First-principles data

In the lab, Ca(OH)2 (P-3m1) shows a highest zone-centre phonon of 3640 cm⁻¹ (portlandite, powder, FTIR transmittance in KBr pellet). Within vdW-DF2, Ca(OH)2 (space group P-3m1) (remark: without LO-TO splitting) is found to have a highest zone-center phonon of 3622 cm-1.
As measured, MgAl2O4 (Fd-3m) has a highest zone-centre phonon of 768 cm⁻¹ (cubic spinel, single crystal, confocal Raman). Within PBEsol, MgAl2O4 spinel (space group Fd-3m) (remark: without LO-TO splitting) is found to have a highest zone-center phonon of 742 cm-1.
When NaI (Fm-3m) is measured, the highest zone-centre phonon is 115 cm⁻¹ (film, far-infrared transmission). NaI (space group Fm-3m) was studied in revPBE (remark: without LO-TO splitting), where its highest zone-center phonon equals 87 cm-1.
As measured, YbS (Fm-3m) has a zone-centre TO phonon of 203 cm⁻¹ (77 K, IR). Within r2SCAN0, rock salt YbS (remark: without LO-TO splitting) is found to have a highest zone-center phonon of 193 cm-1.
stibnite Sb₂S₃ (space group Pnma) was studied in RPBE (remark: it relaxed far from the starting structure; without LO-TO splitting), where its highest zone-center phonon equals 343 cm-1.
Within rev-vdW-DF2, orthorhombic perovskite NdGaO₃ (remark: without LO-TO splitting) is found to have a highest zone-center phonon of 655 cm-1.
matlockite-type BiOI was studied in r2SCAN+D4 (remark: without LO-TO splitting), where its highest zone-center phonon equals 449 cm-1.
Within r2SCAN+D4, KPb₂Cl₅ (space group P2₁/c) (remark: it relaxed far from the starting structure; without LO-TO splitting) is found to have a highest zone-center phonon of 218 cm-1.
Experimentally, InN (F-43m) has a highest zone-centre phonon of 457 cm⁻¹ (film, Raman scattering). wurtzite InN was studied in PBE0 (remark: without LO-TO splitting), where its highest zone-center phonon equals 592 cm-1.
In the lab, CuInO2 (R-3m) shows a highest zone-centre phonon of 678 cm⁻¹ (3-layer polytype, powder, Raman). delafossite CuInO₂ was studied in r2SCAN+D4 (remark: without LO-TO splitting), where its highest zone-center phonon equals 678 cm-1.
Experimentally, ZnWO4 (P2/c) has a highest zone-centre phonon of 906 cm⁻¹ (Raman spectroscopy). Within PET-MAD, harmonic, on a structure that the potential relaxed and DFT didn't, monoclinic ZnWO₄ (remark: without LO-TO splitting) is found to have a highest zone-center phonon of 870 cm-1.
In experiments on CuInS2 (I-42d), the highest zone-centre phonon is 328 cm⁻¹ (infrared spectroscopy). chalcopyrite CuInS₂ was studied in PET-OMat, harmonic, on a structure that the potential relaxed and DFT didn't (remark: without LO-TO splitting), where its highest zone-center phonon equals 302 cm-1.